DFT results

crystal	space group	case	method	calculated VBM–CBM gap [eV]	experiment
NiSi	-	slab model of the (010) surface, slab thickness of about 10 Å	DFT (PBEsol)	0.0	-
WMoS2Se2	Pm, no. 6	2D sheet, 3-layer slab	HSE06@PBE	1.5	WMoS2Se2 (alloy, P63/mmc): optical gap 1.74 eV (nanostructure, UV-Vis absorbance)
GaSc2InO6	R3	-	hybrid DFT (HSE06)	4.9	-
MgSiN2	-	slab model of the (110) surface, thickness t ≈ 10 Å (ordered-cell indices), Ge substitution at the outermost Mg sites	HSE06@PBE	3.2	-
ordered Mg0.25Zn0.75O	Amm2, no. 38	-	GW (G0W0@PBE)	2.8	Mg0.25Zn0.75O (alloy, P63mc): band gap 3.83 eV (film, optical absorption)
ZrSnSi2O8	Cm, no. 8	-	DFT (r2SCAN)	4.1	-
LuSbO3	R-3, no. 148	-	HSE06@PBE	4.1	-
InGaPAs	Pmn2_1, no. 31	-	PW91	0.3	-
SnBiSbSe4	R3m, no. 160	2D sheet, 1 ML	hybrid DFT (HSE06)	0.8	-
Al2GaB3N6	Cm, no. 8	-	DFT (PBEsol)	3.0	-
TeSe	C2	-	PBE+D3	0.2	Se0.5Te0.5 (alloy, P3121): optical gap 0.75 eV (approximate, nominal composition, optical absorption)
BSb	F-43m	(110) surface, 3.7 Å film	RPBE	0.9	-
SiC2	P-3m1, no. 164	-	DFT (PBEsol)	0.0	-
Ti	-	slab model of the (10-10) surface, ≈13 Å thick, Ti → Ta substitution at the outermost Ti sites	DFT-LDA	0.0	-
IrPd2NiGe2 (001) surface	P-4m2, no. 115	12.9 Å slab	DFT (PBE)	0.0	-
Al2CTe	R3m, no. 160	-	AM05	0.0	-